Computed values

We ran PW91 on Ba2ZrSnO6 (Fm-3m) and found that its mean atomic volume is 15 Å^3/atom.

We ran MACE-MPA-0 (machine-learned potential) on Au3Ag3Sn2 (Amm2) ((001) biaxial strain, ε = -1.2%) and found that its mean atomic volume is 19 Å^3/atom.

We ran GGA-PBE on Sr2ZrVO6 (P4/mmm) ((001) biaxial strain, ε = +3%) and found that its mean atomic volume is 14 Å^3/atom.

When W3MoSe2Te6 (Pm) is calculated with optB88-vdW, the mean atomic volume is 26 Å^3/atom.

We ran CHGNet 0.3.0 (machine-learned potential) on cubic perovskite cesium calcium bromide (Pm-3m) (at a pressure of 6 GPa) and found that its mean atomic volume is 32 Å^3/atom.

When calcite-type ScBO3 (R-3c) is calculated with GGA-PBEsol, the mean atomic volume is 10 Å^3/atom. In experiments on it, the volume is 9.93 Å³/atom (diffraction).

When cuprite (cuprous oxide) is calculated with revPBE+D3(BJ), the mean atomic volume is 13 Å^3/atom. Experimentally, it has a volume of 12.97 Å³/atom (diffraction).

We ran PBE+D3(BJ) on ordered Sn0.25Si0.75C (Pmm2) and found that its mean atomic volume is 12 Å^3/atom.

We ran PBE+D3(BJ) on HfPtSe4 (P2/m) (+1.5% uniaxial strain along [001]) and found that its mean atomic volume is 23 Å^3/atom.

We ran rigid-ion Morse (force field) on Mg3ZnO4 (P4/mmm) (-1.5% uniaxial strain along [001]) and found that its mean atomic volume is 9 Å^3/atom.

We ran LDA on ordered ZnS0.25Se0.5Te0.25 (P3m1) and found that its mean atomic volume is 23 Å^3/atom.

We ran GGA-PBE on Ca2PbF6 (P-3m1) ((11-20) biaxial strain, ε = +1%) and found that its mean atomic volume is 15 Å^3/atom.